* LaBi7Si8O28 in C2, #5: r2SCANh volume 13.9 Å³/atom
* HoBiTe3 in R3m, #160: r2SCAN+rVV10 volume 34.2 Å³/atom
* Ba4HfTi3O12 in R3m, #160, no spin: HSE06 hybrid DFT volume 13.3 Å³/atom
* BiCuS in Pnma, #62: r2SCAN meta-GGA volume 23.9 Å³/atom
* Be8PbGe7As4P12 in P1, #1: r2SCANh volume 18.3 Å³/atom
* RbAg4Cd8 in I4/mmm: r2SCAN meta-GGA volume 22.0 Å³/atom
* PbBiVO5 in C2/m: r2SCAN meta-GGA volume 15.2 Å³/atom
* Bi7ReSb24Se48 in Cm, #8: r2SCAN+rVV10 volume 28.4 Å³/atom
* Li8Ta7WO24 in P1, #1: r2SCAN meta-GGA volume 10.2 Å³/atom
* ScOBr in Pmmn, #59: optB86b-vdW volume 20.3 Å³/atom; vs experimental value: volume = 20.36 Å³/atom (293 K, diffraction)
* CaAsP2 in P-1, #2: HSE06 hybrid DFT volume 21.4 Å³/atom
* TaRh2 in Pnma: r2SCAN meta-GGA volume 15.1 Å³/atom
* W2In in P-3m1, #164: r2SCAN meta-GGA volume 17.2 Å³/atom
* Ag2InTe3 in Cc, #9: r2SCAN+rVV10 volume 32.4 Å³/atom
* Zr4CN3 in Pm-3m, #221: r2SCAN meta-GGA volume 12.3 Å³/atom
* Y2AsO in R-3m, #166: r2SCAN+rVV10 volume 18.7 Å³/atom
* Li6ZnGa2 in R-3m, #166: r2SCAN meta-GGA volume 15.0 Å³/atom
* PbMg8Hg3S12 in P1, #1: r2SCANh volume 24.1 Å³/atom
* Cs3K7Au2 in Cmmm: r2SCAN meta-GGA volume 69.3 Å³/atom
* La3Ni2O7 in Cmcm, #63: r2SCAN meta-GGA volume 12.6 Å³/atom; vs experimental value: volume = 12.56 Å³/atom (diffraction)
* In3Se4 in C2/m: r2SCAN+rVV10 volume 26.8 Å³/atom
* CaDyNi4P4 in P4/mmm: r2SCAN meta-GGA volume 13.9 Å³/atom
* SrAcCrO4 in I4mm, #107: r2SCAN meta-GGA volume 13.8 Å³/atom
* LaTeCl in Pnma, #62: r2SCAN+rVV10 volume 28.2 Å³/atom